First-principles data

Compound, Symmetry, Case, Functional, Remark, Result, lab value
YSb4Te7, No. 164, -, LDA, -, mean density of states in a window of roughly ±0.4 eV centred on E_F 0.383 states/eV per atom, -
1T-TaS2, P-3m1, "Zn substituting for Ta, 11.1% Zn", HSE06+D3(BJ), -, mean density of states in a window of roughly ±0.4 eV centred on E_F 0.305 states/eV per atom, -
CoPd2Pt2Ni4, Imm2, -, r²SCAN, -, mean density of states in a window of roughly ±0.4 eV centred on E_F 0.943 states/eV per atom; spin polarisation in the vicinity of the Fermi level -63.94 %; highest spin moment of any atom 2.201 μB; mixing energy relative to CoPt4Ni4 and CoPd4Ni4 in the I4/mmm structure -7.282 meV per atom, -
Sn7SiGe8, No. 8, -, HSE06, -, mean density of states in a window of roughly ±0.4 eV centred on E_F 0.076 states/eV per atom, -
SrCa2Zn2, P4/mbm, -, r²SCAN, -, mean density of states in a window of roughly ±0.4 eV centred on E_F 0.728 states/eV per atom, -
C15 NbCr2, No. 227, "Bi_Cr, sublattice concentration 1/16", HISS, -, mean density of states in a window of roughly ±0.4 eV centred on E_F 0.531 states/eV per atom, -
Zr2Ta2WC5, C2/m, "neutral Zr vacancy, 30-atom cell", r²SCAN, -, mean density of states in a window of roughly ±0.4 eV centred on E_F 0.282 states/eV per atom, -
L12 Fe3Pt, Pm-3m, "Nb substituting for Pt, 1 in 8", PBEsol, -, mean density of states in a window of roughly ±0.4 eV centred on E_F 1.254 states/eV per atom; spin polarisation in the vicinity of the Fermi level -24.30 %; total spin magnetic moment of the cell 60.06 μB; highest spin moment of any atom 2.521 μB, -
LaRuPdSi2, No. 119, "Y_La, sublattice concentration 1/9", r²SCAN, -, mean density of states in a window of roughly ±0.4 eV centred on E_F 0.509 states/eV per atom, -
Ag3AsSe4, No. 215, -, HSE06, -, mean density of states in a window of roughly ±0.4 eV centred on E_F 0.206 states/eV per atom, -
YbCuSb, No. 194, "V_Yb^0, 24-atom supercell", r²SCAN+SOC, doubtful, mean density of states in a window of roughly ±0.4 eV centred on E_F 3.237 states/eV per atom, -
Hf2Al, No. 140, "Si_Al, 25% Si substitution", HSE06, -, mean density of states in a window of roughly ±0.4 eV centred on E_F 0.656 states/eV per atom, -
Ni3Si4, R-3m, -, r²SCAN+rVV10, -, mean density of states in a window of roughly ±0.4 eV centred on E_F 0.298 states/eV per atom, -
MoRh4Pt4, No. 139, "V_Pt^0, 27-atom supercell", HSE06, -, mean density of states in a window of roughly ±0.4 eV centred on E_F 0.629 states/eV per atom, -
Pt3In2, No. 194, "Ga_Pt, sublattice concentration 1/24", HSE06, -, mean density of states in a window of roughly ±0.4 eV centred on E_F 0.203 states/eV per atom, -
BaSbAs, No. 156, "Si_As, sublattice concentration 1/9", r²SCAN+rVV10, -, mean density of states in a window of roughly ±0.4 eV centred on E_F 0.340 states/eV per atom, -
FeB, Cmcm, "Ni substituting for Fe, 1 in 12", LDA, -, mean density of states in a window of roughly ±0.4 eV centred on E_F 0.697 states/eV per atom; spin polarisation in the vicinity of the Fermi level -46.62 %, -
B20 NiSi, No. 198, -, SG4, -, mean density of states in a window of roughly ±0.4 eV centred on E_F 0.359 states/eV per atom, -
LaY3Sc4Pt8, I4/mmm, -, PBEsol, -, mean density of states in a window of roughly ±0.4 eV centred on E_F 0.629 states/eV per atom, -
Ta3W3Mo2, No. 38, "Hf_Ta (next to 2 Mo, 2 Ta and 4 W), sublattice concentration 1/12", SOGGA11, -, mean density of states in a window of roughly ±0.4 eV centred on E_F 0.628 states/eV per atom, -
γ′-Ni3Al, No. 221, -, PBEsol, -, mean density of states in a window of roughly ±0.4 eV centred on E_F 0.965 states/eV per atom; spin polarisation in the vicinity of the Fermi level -23.79 %; highest spin moment of any atom 0.240 μB, "ordered moment = 0.075 μB (cubic Cu3Au type (L1_2), for Ni, magnetisation)"
Sc4BiSe3, No. 47, "Bi_Sc^0 (site 3 of 3), 32-atom supercell", optPBE-vdW, -, mean density of states in a window of roughly ±0.4 eV centred on E_F 0.611 states/eV per atom, -
YCu2Sb2S2O4, No. 139, "Sb_Cu^0, 44-atom supercell", HISS, -, mean density of states in a window of roughly ±0.4 eV centred on E_F 0.153 states/eV per atom, -
γ-ZrH, -, -, r²SCAN, -, mean density of states in a window of roughly ±0.4 eV centred on E_F 0.495 states/eV per atom, -
La2Fe2GeSi, P4mm, "neutral Fe-on-Ge antisite, 24-atom cell", r²SCAN, "doubtful: the cells may be in different spin or electronic states, so their differences needn't come from the stated change", mean density of states in a window of roughly ±0.4 eV centred on E_F 0.844 states/eV per atom; total spin magnetic moment of the cell 22.11 μB, -
AuCu6Sn5, No. 6, -, r²SCAN, -, mean density of states in a window of roughly ±0.4 eV centred on E_F 0.351 states/eV per atom, -
A15 V3Pt, No. 223, "Fe_Pt, sublattice concentration 1/8", AM05, -, mean density of states in a window of roughly ±0.4 eV centred on E_F 1.207 states/eV per atom, -
ZrPtS3Te, No. 156, "Fe_Pt, sublattice concentration 1/4", rVV10, "doubtful: the moment doesn't fit the electron count, so bands are partly filled on this k-mesh", mean density of states in a window of roughly ±0.4 eV centred on E_F 0.368 states/eV per atom; spin polarisation in the vicinity of the Fermi level -19.37 %; total spin magnetic moment of the cell 2.11 μB; highest spin moment of any atom 1.657 μB, -
Nb5S4, No. 87, "Te_S, sublattice concentration 1/12", r²SCAN, -, mean density of states in a window of roughly ±0.4 eV centred on E_F 0.484 states/eV per atom, -
ZnPbTi4N2, No. 187, -, HSE06, -, mean density of states in a window of roughly ±0.4 eV centred on E_F 0.444 states/eV per atom, -
NbPd6Zn, No. 123, "V_Pd^0 (next to 2 Nb, 8 Pd and 2 Zn), 32-atom supercell", r²SCAN-L, -, mean density of states in a window of roughly ±0.4 eV centred on E_F 0.457 states/eV per atom, -
Zr3IrN, No. 63, "V_N^0, 30-atom supercell", PBEsol, -, mean density of states in a window of roughly ±0.4 eV centred on E_F 0.684 states/eV per atom, -